compound	space group	case	method	remark	result	measured
yttrium orthoaluminate	P3m1	-3% biaxial (0001) strain at constant perpendicular cell length	HSE	-	calculated band gap 4.90 eV	-
AgPt₄Sr	F4̄3m	-	GGA-PBEsol	-	room-temperature resistivity 27.9 uOhm cm	-
Al₂FeIr₂NiTi₂	P4̄m2	-	HSE	-	density of states N(E) averaged over approximately E_F ± 0.2 eV 0.256 states/eV per atom; Hill shear modulus 108.0 GPa; isotropic Young's modulus in the Voigt–Reuss–Hill (VRH) scheme 279.3 GPa; single-crystal elastic constant C11 398.6 GPa; single-crystal elastic constant C12 102.6 GPa; single-crystal elastic constant C13 171.7 GPa	-
AlCl₆In₂Li	Fm3̄m	-	LDA	-	average volume per atom 21.2 Å³/atom	-
Li2SiSe3	Cc	-	GGA-PBEsol	-	average volume per atom 22.4 Å³/atom	-
Pd3Ag	C2/m	-	vdW-DF2	-	average volume per atom 17.6 Å³/atom	-
wolframite-type InVO4	P2/c	-1.5% biaxial strain in the (001) plane	r²SCAN	-	average volume per atom 10.8 Å³/atom	unstrained InVO4 (Cmcm): volume = 13.53 Å³/atom (diffraction)
AgBrF₃Na₃	Pm3̄m	-	r²SCAN	-	average electron effective mass 0.48 mₑ	-
WB	P21/m	-	MS0	-	density of states N(E) averaged over approximately E_F ± 0.4 eV 0.372 states/eV per atom	-
antiperovskite OSnSr₃	Pm3̄m	+1.6% strain along [001], no Poisson relaxation	HSE	-	calculated E_g^dir 0.166 eV; strain-induced change in total energy 2.049 meV per atom; uniaxial stress σ (positive in tension) 1.518 GPa	-
Nb2Ta	C2/m	+1% uniaxial strain along [100]	r²SCAN	-	d_max from Ta to its first coordination shell 2.887 Å	-
cubic perovskite KTO	-	+2.4% strain along [001], no Poisson relaxation	GGA-PBEsol	-	frequency of the lowest Γ-point optical mode (negative values denote imaginary frequencies) -199.1 cm-1; orientationally averaged electronic relative permittivity ε_r,∞ 5.512; zero-frequency electronic refractive index (directional average) 2.348; optical birefringence (extraordinary minus ordinary) 0.018	unstrained KTaO3 (Pm-3m): electronic permittivity = 4.3 (single crystal, infrared reflectivity), refractive index = 2.152 (single crystal, refractive index at 1539 nm)
Ca4BiSe2I	I4/mmm	-	LDA	-	frequency of the lowest Γ-point optical mode (negative values denote imaginary frequencies) 60.18 cm-1	-
S₂Se₂Sn₃Te₂	P3m1	-	rVV10	-	formation energy from the elements -0.24 eV/atom	-
Y3Sc2GaN6	Cmmm	-	TPSS	-	calculated band gap 0.40 eV	-
scandium disilicide	P6/mmm	-	HSE	-	calculated band gap 0.00 eV	-
AuCu4In	F-43m	-	GGA-PBEsol	without LO-TO splitting	highest Γ-point phonon frequency 322 cm-1	-
CuAg2Pd	I4/mmm	-	TM	-	formation energy from the elements 0.00 eV/atom	-
ZrTiSi	Ima2	-	HSE03+SOC	-	calculated band gap 0.00 eV	-
In2GeTe	I-42d	-	LDA	-	calculated band gap 0.00 eV	-
C₃Lu₂N₆	C2/m	-	GGA-PBEsol	-	Debye temperature from elastic constants 427.7 K	-
AgSnGaF6	P312	on the lattice of NaSnGaF6	r²SCAN	-	avg. NN distance r_NN 1.993 Å; mean Ag-site bond distance (CN = 6) 2.355 Å	-
Cs2RbTlCl4	I4/mmm	+2% uniaxial strain along [001], other dimensions held	r²SCAN	-	strain-induced change in total energy 1.656 meV per atom; uniaxial stress σ (positive in tension) 0.646 GPa	-
HfMoN₆Zr₄	P3m1	-	r²SCAN+SOC	-	density of states N(E) averaged over approximately E_F ± 0.4 eV 0.394 states/eV per atom	-